1. SrLa2Bi2O2 in #139: r²SCAN mean atomic volume 27 Å³ per atom
2. WRe in P4/nmm, (114) surface: GGA-PBEsol surface energy σ 3.5 J/m2
3. ScZrZnGa3Al10 in #99: r²SCAN phonon-limited resistivity along the most conductive direction at 300 K 9.32 micro-ohm cm, resistivity anisotropy ρ_max/ρ_min 2.99, electrical resistivity due to phonon scattering at 77 K, calculated with Ziman's formula and the r2SCAN functional 1.32 micro-ohm cm, r2SCAN phonon-limited TCR at 300 K 0.389 % per K, Drude momentum relaxation time at T = 300 K calculated with r²SCAN 12.5 fs, Drude plasma frequency calculated with r2SCAN 5.72 eV
4. InSn4Sb7 in #11: r2SCAN+rVV10 ΔE_f 0.0 eV per atom
5. Ge4S5 in #63: r2SCAN+D4 with independent particles and HSE06's gap spread in the absorption edge across light polarizations 1.10 eV, photovoltaic efficiency limit for an absorber thickness of 500 nm 25.6 %, IPA optical dielectric constant 6.49, optical absorption coefficient α at 589 nm 11.59 per μm
6. TaW in #227: r²SCAN bulk modulus B_0 259 GPa
7. K2PbTeCl2 in I4/mmm: r2SCAN+rVV10 ΔE_f -1.6 eV per atom
8. ScSbS3 in #62: r2SCANh net magnetic moment μ 0.0 Bohr magnetons per atom
9. LuCuZnTe3 in #160: r2SCAN+rVV10 elastic shear modulus 26 GPa, Young modulus 67 GPa
10. corundum-type Mg4Ta2O9 in #165: HSE mean atomic volume 11 Å³ per atom [expt.: volume = 10.82 Å³/atom (diffraction)]
11. Bi3SnO7 in #20: HSE calculated minimum direct energy gap 0.74 eV
12. SnGeSeS in #160: perturbation theory (r2SCAN) optical dielectric constant (AMSET input) 13.9